According to GAM, orthorhombic Au2CsP(0 1 0) surface (#63) (slab thickness = 14.4 Å) has an electron affinity (EA) of 1.9 eV. At the r2SCAN meta-GGA level, C14 Laves phase EuMg2(10-10) surface (slab thickness = 10.8 Å) shows a magnetic moment of 2.5 μ_B/atom. At the r2SCAN+rVV10 level, the (010) surface of Y2IrNi (Amm2) (11.6 Å film) shows a D(E) averaged from about 0.2 eV below to about 0.2 eV above EF of 0.657 states/eV per atom. According to PET-OMAD-S (machine-learned potential), PtCu (Pm-3m) has a cell volume per atom of 13 Å^3/atom. According to DFT (PBEsol), tetragonal Rh6Mn4InLi (#139) has a D(E) averaged from about 0.4 eV below to about 0.4 eV above EF of 0.813 states/eV per atom, a spin polarization near EF of 65.55 %, a maximum local spin moment of 3.159 Bohr magnetons and a ΔH_mix relative to InMn2Rh3 (P4/mmm) and LiMn2Rh3 (P4/mmm) of -24.49 meV/atom. At the r2SCAN meta-GGA level, AlScO3 perovskite(1 0 0) surface (#62) (slab thickness = 7.8 Å) shows an electron affinity (EA) of 2.9 eV. According to r2SCAN meta-GGA, cubic AgSrBaSb (#216) has a cell parameter a of 8.150 Å, a density of 5.577 g/cm3, an average nearest-neighbor distance ⟨dNN⟩ of 3.529 Å and an average distance from Ag to its 8 nearest neighbors of 3.529 Å. At the DFT (PBEsol) level, a neutral indium-on-copper antisite defect (In_Cu) in tetragonal In2Cu4TiMg (#123) (supercell size: 32 atoms) shows a D(E) averaged from about 0.4 eV below to about 0.4 eV above EF of 0.347 states/eV per atom. According to r2SCAN meta-GGA, La4CoPd3Ge4N4 (I-42m) has a density of 7.774 g/cm3, an average nearest-neighbor distance ⟨dNN⟩ of 2.156 Å, a cell parameter a of 5.578 Å, a lattice constant c of 17.58 Å, an average distance from Pd to its 8 nearest neighbors of 2.628 Å and an average distance from Co to its 8 nearest neighbors of 2.563 Å. At the SCAN0 level, a neutral Cd vacancy (site 3 of 3) in MgCd3S3Se (P3m1) (32-atom cell) (remark: doubtful: the moment doesn't fit the electron count, so bands are partly filled on this k-mesh) shows a computed maximum bandgap in the neighbourhood of the Fermi energy of 1.682 eV, a computed E_gap (HOMO-LUMO) of 0.000 eV, a total magnetic moment per cell of 1 Bohr magnetons and a maximum local spin moment of 0.231 Bohr magnetons. At the vdW-DF-C09 level, zinc at the indium position (Zn_In) (4-fold site) in trigonal Sn3Au3CuIn2 (#156) (1/8 substitution) shows a D(E) averaged from about 0.4 eV below to about 0.4 eV above EF of 0.355 states/eV per atom. According to DFT-LDA, an isolated sheet of trigonal SrH2S2 (#164) (4 monolayers) (remark: doubtful) has a CBM effective mass of 0.34 m₀. According to r2SCAN-L, SnGeCSi5 (P222) has a computed energy band gap of 0.0 eV. According to r2SCAN meta-GGA, monoclinic GaZr2Se4 (#10) has a D(E) averaged from about 0.4 eV below to about 0.4 eV above EF of 0.331 states/eV per atom. At the r2SCAN meta-GGA level, UO3 (Pm-3m) shows a cell volume per atom of 18 Å^3/atom. As measured, it has a volume of 17.82 Å³/atom (diffraction). According to r2SCAN meta-GGA, orthorhombic MoVZrGe2 (#26) has a density of 7.858 g/cm3, an average nearest-neighbor distance ⟨dNN⟩ of 2.560 Å, a cell parameter a of 3.603 Å, a lattice constant b of 6.662 Å, a lattice constant c of 6.750 Å and an average distance from V to its 6 nearest neighbors of 2.626 Å. At the HSE06 hybrid DFT level, a (11-20)-oriented film of PtY2Te (~12 Å thick, indexed on the ordered crystal's axes) shows a computed energy band gap of 0.0 eV. According to r2SCAN+SOC, tellurium at the selenium position (Te_Se) in triclinic CdPb2S2Se (#1) (1/5 substitution) has a computed maximum bandgap in the neighbourhood of the Fermi energy of 0.856 eV and a computed E_gap (HOMO-LUMO) of 0.856 eV. At the PBEsol+D3 level, Br substituting for F (site 6 of 6) in ZnAs2F12 (P-1) (1 in 36) (remark: doubtful) shows a computed maximum bandgap in the neighbourhood of the Fermi energy of 1.658 eV. At the vdW-DF3-opt1 level, the (11-20) surface of TiNb2Ru3 (P-3m1) (8.8 Å film) shows an electron work function of 4.6 eV. At the r2SCAN+SOC level, monoclinic InAg4Au(1 0 0) surface (#12) (slab thickness = 8.7 Å) (remark: doubtful: it includes the strain energy of another functional's geometry) shows a surface energy per unit area of 0.9 J m-2. According to HSE06 hybrid DFT, an isolated sheet of trigonal Mn2CdBr6 (#162) (1L) has a maximum local spin moment of 4.566 Bohr magnetons. According to HSE06 hybrid DFT, the (001) surface of LaO (I-43m) (11.1 Å film) has an electron work function of 2.3 eV. According to OFR2, Zr5Pb3Sn (P63/mcm) has a D(E) averaged from about 0.4 eV below to about 0.4 eV above EF of 0.616 states/eV per atom.